Computed values

crystal & space group & system & experiment & theory & remark & result \\
\hline
Y2Zn6Ge3 & P-62m, hexagonal & (10-10) slab, 19.4 Å thick film & - & SG4 & - & work function 3.67 eV \\
Mn2Pd6Ag & C2/m & (100) surface, 8.2 Å film & - & GGA-PBEsol & not the ground state & work function 4.54 eV \\
TaW6 & R-3, rhombohedral & (10-10) slab, 6.8 Å thick film & - & r²SCAN & - & mean distance to the nearest neighbour 2.643 Å; distance between the film's outermost nuclei 5.874 Å; shortest distance between two atoms 2.536 Å \\
Ir3Sn4 & R-3m & (10-11) surface, 7.1 Å film & - & rev-vdW-DF2 & doubtful & density of states within about 0.2 eV of the Fermi level 0.459 states/eV per atom \\
famatinite-type In0.25Ga0.75N & - & (100) slab, 6.9 Å thick film & In0.25Ga0.75N (alloy, P63mc): band gap = 2.55 eV (film, 105 nm, 295 K, optical transmission) & r²SCAN+rVV10 & - & calculated band gap 0.26 eV \\
LiNiF3 & R-3 & neutral Ni vacancy (site 2 of 2), 40-atom cell & - & GGA-PBEsol & doubtful & net spin moment of the cell 0.128 μB; largest spin moment on one atom 1.626 μB \\
Ga2Al2NP3 & R3m & (11-20) surface, 5.5 Å film & - & LDA & - & ionization potential 5.52 eV \\
VPt3S8 & P-3m1, trigonal & platinum-site bismuth (site 1 of 2), substituted fraction x = 1/9 & - & HSE06+D3(BJ) & - & substitution energy 1.88 eV \\
rock-salt SrS & Fm-3m & (110) surface, 10.6 Å film & - & vdW-DF & - & electron affinity 1.70 eV \\
Tl5BiSe4 & C2/m & (110) surface, 8.3 Å film & - & r²SCAN & - & surface energy 0.25 J/m² \\
Cu6NbWTe8 & P-4m2, tetragonal & neutral copper vacancy (site 2 of 3), 32-atom supercell, elemental reference states & - & r²SCAN & - & formation energy -0.13 eV \\
Nb2MoSe2Te4 & P3m1, trigonal & tellurium-site antimony (site 3 of 4), substituted fraction x = 1/16 & - & rVV10 & - & substitution energy 0.85 eV \\
Cd4HgZnS6 & P3m1, trigonal & neutral antisite mercury on the sulfur sublattice (site 5 of 6), periodic cell with 36 atoms & - & HSE & doubtful: the moment doesn't fit the electron count, so bands are partly filled on this k-mesh & calculated widest gap near the Fermi level 0.972 eV; calculated gap between filled and empty levels 0.000 eV; net spin moment of the cell 1.5 μB; largest spin moment on one atom 0.188 μB \\
AuCd-type NbPt & - & (100) slab, 4.6 Å thick film & - & HSE & doubtful: it includes the strain energy of another functional's geometry & surface energy 2.29 J/m² \\
SnPb2Ge2Si & Cm, monoclinic & - & - & r²SCAN & - & volume 29.8 Å³ per atom \\
PtCuAl & F-43m, cubic & (110) slab, 6.1 Å thick film & - & GGA-PBEsol & - & work function 4.63 eV \\
Nb2IrCo3 & P6_3/mmc, hexagonal & (10-10) slab, 8.2 Å thick film & - & HSE12s & doubtful: the cells may be in different spin or electronic states, so their differences needn't come from the stated change & work function 4.13 eV \\
Ba2AuCu & Amm2, orthorhombic & (110) slab, 9.7 Å thick film & - & r²SCAN+D3(BJ)-ATM & doubtful: it includes the strain energy of another functional's geometry & surface energy 0.57 J/m² \\
Sr2Ag3ZnAl4 & C222, orthorhombic & silver-site lithium (4-fold site), substituted fraction x = 1/9 & - & GGA-PBEsol & - & density of states within about 0.4 eV of the Fermi level 0.471 states/eV per atom \\
Ag12SiGeS2O16 & I-4m2, tetragonal & - & - & MACE-MPA-0 (machine-learned potential) & - & volume 14.5 Å³ per atom \\
Li2TlBiCl6 & R-3, rhombohedral & neutral thallium self-interstitial, periodic cell with 30 atoms & - & r²SCAN & - & calculated widest gap near the Fermi level 2.128 eV; calculated gap between filled and empty levels 1.103 eV \\
Ca2Pd2Ag & C2/m, monoclinic & silver-site copper, substituted fraction x = 1/6 & - & r²SCAN+D3(BJ) & - & substitution energy 0.22 eV \\
TmAu2 & I4/mmm & (001) surface, 9.0 Å film & - & r²SCAN & - & surface energy 1.15 J/m² \\
RbCdBiBr2Cl4 & C2 & - & - & r²SCAN & - & calculated band gap 4.22 eV \\
AuCu5Sn6 & P-31m, trigonal & (11-20) slab, 3.6 Å thick film & - & GGA-PBEsol & - & work function 4.37 eV \\
D019 WIr3 & - & (10-10) slab, 19.0 Å thick film & - & r²SCAN+D3(BJ)-ATM & - & surface energy 3.47 J/m² \\
Nb4AlGeC2 & P-6m2, hexagonal & (11-20) slab, 6.3 Å thick film & - & rev-vdW-DF2 & - & work function 4.00 eV \\
YGaGe & P3m1, trigonal & - & - & r²SCAN & - & volume 21.0 Å³ per atom \\
Mo2P3 & Amm2, orthorhombic & - & - & r²SCAN & - & density of states within about 0.4 eV of the Fermi level 0.206 states/eV per atom \\
WRh5 & P-62m, hexagonal & neutral antisite tungsten on the rhodium sublattice (next to 10 Rh and 2 W), 36-atom supercell, Rh-rich conditions & - & GGA-PBEsol & - & formation energy 0.78 eV \\
Ag3PSe4 & P-43n & neutral P vacancy, 32-atom cell & - & HSE & doubtful: the moment doesn't fit the electron count, so bands are partly filled on this k-mesh & calculated gap between filled and empty levels 0.000 eV; net spin moment of the cell 4.25 μB; largest spin moment on one atom 0.496 μB \\
NaLi2AsO4 & Pmn2_1, orthorhombic & oxygen-site chlorine (site 2 of 3), substituted fraction x = 1/16 & - & r²SCAN & - & calculated widest gap near the Fermi level 2.357 eV; calculated gap between filled and empty levels 1.072 eV \\